Simulation summary

DFT (LDA) predicts that a freestanding sheet of platinum sulfide (PtS2) has a computed smallest direct gap of 1.873 eV.
DFT-PBE gives gallium aluminum antimonide (Ga5AlSb6) in P3m1 (at 6 gigapascals) a computed smallest direct gap of 0.488 eV.
DFT (LDA) predicts that beta-SnSe in Cmcm (-0.8% isotropic strain within the (010) plane) (remark: doubtful) has a computed smallest direct gap of 0.511 eV. Measurements on unstrained SnSe (orthorhombic (GeS-type, Pnma)) find a smallest direct gap of 1.07 eV (single crystal, 20 K, photoreflectance).
DFT-PBE predicts that ordered Ga0.5Al0.5Sb in R3m has a computed smallest direct gap of 0.332 eV.
r²SCAN0 predicts that ordered ZnS0.5Te0.5 in P3m1 has a computed smallest direct gap of 2.249 eV.
DFT-PBE gives ordered PbS0.4Se0.6 in R-3m a computed smallest direct gap of 0.444 eV.
HSE06+D3(BJ) gives GeSi6C7 in R3m (+1% uniaxial strain along [11-20]) a computed smallest direct gap of 4.082 eV.
HSE03 gives Zr2GeSiO8 in Pmmm a computed smallest direct gap of 2.838 eV.